Calculated properties

When Sr2Cl2BrI [R3m] (+1.2% biaxial strain in the (0001) plane) is calculated with PBE, the hole effective mass m$_h$* harmonically averaged over directions is 1.624 m_0, the E$_{strain}$ is 0.619 meV/atom and the mean in-plane stress (negative in compression) is 0.251 GPa.
When orthorhombic TlBr (thallous bromide) [Cmcm, orthorhombic] is calculated with PET-OMAD-S (machine-learned potential), the cell volume per atom is 32.1 Å^3/atom. Measurements on TlBr (Pm-3m) find a volume of 31.52 Å³/atom (diffraction).
We ran GFN1-xTB (tight binding) on tetragonal In$_2$PAs [P-4m2, tetragonal] (ε$_{biax}$ = +0.75% in the (001) plane) (remark: without LO-TO splitting) and found that its highest phonon wavenumber at q = 0 (without LO–TO splitting) is 325 1/cm.
When NaTlIn2C2 [P-6m2] is calculated with PBE, the ΔE$_f$ is 0.81 eV/atom.
We ran LDA on trigonal HfMo$_2$N$_3$ [P-3m1, trigonal] and found that its cell volume per atom is 10.2 Å^3/atom.
When monoclinic TaSnS$_4$ [P2/m, monoclinic] is calculated with LDA, the DOS within ~0.2 eV of E$_F$ is 0.410 states/eV per atom.
When orthorhombic In$_3$AlSb$_4$ [Pmmm, orthorhombic] is calculated with LDA, the cell volume per atom is 25.8 Å^3/atom.
We ran PBEsol on cubic FeNi$_2$O$_4$ [Fd-3m, cubic] (ε$_{biax}$ = +0.5% in the (001) plane) (remark: doubtful) and found that its DOS within ~0.4 eV of E$_F$ is 0.764 states/eV per atom, its E$_{strain}$ is 0.144 meV/atom and its mean in-plane stress (negative in compression) is 0.613 GPa.
When orthorhombic SrCaZr$_2$O$_6$ [Cmmm, orthorhombic] is calculated with rigid-ion Morse (force field), the cell volume per atom is 13.7 Å^3/atom.
When wurtzite magnesia [P6$_3$mc, hexagonal] is calculated with PW91, the hole effective mass m$_h$* harmonically averaged over directions is 0.940 m_0.
We ran SevenNet-0 (machine-learned potential) on rhombohedral HgScF$_4$ [R-3m, rhombohedral] and found that its elastic stiffness coefficient c$_{44}$ is 13.34 GPa, its Poisson's ratio ν$_H$ in the Hill approximation is 0.425, its longitudinal sound velocity v$_l$ (polycrystalline) is 3.806 km/s, its speed of sound (shear waves, polycrystal) is 1.373 km/s and its elastic-constant Debye temperature T$_D$ is 189.4 K.
When rhombohedral WMo [R-3m, rhombohedral] (under an applied pressure of 6 GPa) is calculated with PBEsol, the DOS within ~0.2 eV of E$_F$ is 0.749 states/eV per atom and the average v$_F$ is 6.925 10⁵ m/s.
We ran GW (G₀W₀@PBE) on monoclinic SnGeTe$_2$ [Cm, monoclinic] and found that its computed minimum direct energy gap is 0.378 eV.
We ran PBE on orthorhombic FeSbO$_4$ (iron(III) antimonate) [F222, orthorhombic] and found that its ΔE$_f$ is -1.27 eV/atom.
When trigonal LaY [P3m1, trigonal] (+0.75% shear deformation between [1-100] and [11-20]) is calculated with PBE, the DOS within ~0.2 eV of E$_F$ is 1.569 states/eV per atom, the E$_{strain}$ is 0.106 meV/atom and the shear stress is 0.137 GPa.
When trigonal Na$_2$PdC$_2$ [P-3m1, trigonal] (ε$_{biax}$ = +2% in the (0001) plane, all other strains zero) is calculated with PBE, the E$_{strain}$ is 1.777 meV/atom and the mean in-plane stress (negative in compression) is 1.193 GPa.